Calculated properties

At the DD-r2SCANH with spin-orbit coupling level, ZnBeGe2N4 (Pmn21) shows a DD-r²SCANH direct–fundamental gap difference Eg,dir − Eg of 0.00 eV. According to r2SCAN+U, Mn₃OF₅ (C2/m) has a mean atomic volume of 12.5 Å^3/atom. At the r²SCAN level, AgMgGaSe3 (Cc) shows a shear modulus of 18 GPa and a modulus of elasticity in tension of 47 GPa. According to r²SCAN, NbV₂C (Cmcm) has a mean atomic volume of 11.9 Å^3/atom. According to r²SCAN, the (130) facet of CaPtO₃ (Cmcm) has a γ_surf of 1.44 J m-2. At the r²SCAN level, CaSi₇N₁₀ (Pc) shows a mean atomic volume of 11.8 Å^3/atom. At the the RPA on formation and cohesion (on r2SCAN's orbitals) level, SrTe3O8 (P42/m) shows a RPA formation energy of -1.58 eV/atom and an E_coh (RPA) of 3.90 eV/atom. As measured, BeGeN2 (Pmc21) has a band gap of 4.9 eV (powder, diffuse reflectance). According to HSE06, BeGeN2 (Pna21) has a calculated bandgap energy of 5.03 eV. At the r²SCAN level, NiGeP (P2₁/c) shows an enthalpy of formation of -0.28 eV/atom. At the r²SCAN level, Y₄Ni₂Zn₃ (Cmmm) shows an incompressibility of 71 GPa. In experiments on TiAl (δ), the formation enthalpy is -73.9 kJ/mol. At the r²SCAN level, B2 titanium aluminide (Pm3̄m) shows an enthalpy of formation of -0.30 eV/atom. According to PBEsol+DMFT at 600 K, KCrF3 (C2/m) has a magnetic-ion share of the DMFT DOS at the gap edge where that share is smaller (0 if gapless or if a wide band sets the gap) of 92 %. At the r²SCAN level, Fe₁₇Ni₁₂ (I4̄3m) shows a shear modulus of 62 GPa and a modulus of elasticity in tension of 168 GPa. At the r²SCAN level, the (100) surface of FeZn (P4/mmm) shows a γ_surf of 1.97 J m-2. At the r2SCAN+rVV10 level, SnSe₃ (C2/m) shows an enthalpy of formation of -0.25 eV/atom. At the r²SCAN level, Mo3Mn3B4 (Amm2) (remark: the magnetic order is undecided) shows a highest magnetic moment on any atom of 2.48 μB, a spontaneous magnetization of 0.00 T, an absolute spin polarisation at the Fermi level of 0.00 % and a FM stabilisation energy against the most favourable competing order of -1 meV per magnetic atom. According to r²SCAN, the (110) facet of Ba₃HfTa₄O₁₅ (Pc) has a γ_surf of 1.18 J m-2. According to r²SCAN, ordered CuIn₀.₅Ga₀.₅Te₂ (I4̄) has a shear modulus of 25 GPa and a modulus of elasticity in tension of 64 GPa. At the r²SCAN level, the (112) facet of Pt₅AgSi (P4/mmm) shows an electron work function of 5.33 eV. As measured, Sr2ZnMoO6 (I4/m) has a volume of 12.46 Å³/atom (diffraction). According to r²SCAN, Sr2ZnMoO6 (I4/m) has a mean atomic volume of 12.4 Å^3/atom. At the time-dependent r2SCAN level, Ca3AsN (Pm-3m) shows a main EELS peak energy (TDDFT) of 14.1 eV. At the r²SCAN level, the (023) facet of V₂Cr₂C₃ (Cmcm) shows an electron work function of 4.09 eV. According to r²SCAN, Fe₃B₂ (P4/mbm) has a mass density of 7.11 g cm⁻³, an energy relative to competing phases of -2 meV per atom, an atomization energy per atom of 5.53 eV/atom and a DOS at EF of 0.43 per eV per atom. According to r²SCAN, half-Heusler YPdBi (F-43m) (no spin) has a mean atomic volume of 24.9 Å^3/atom.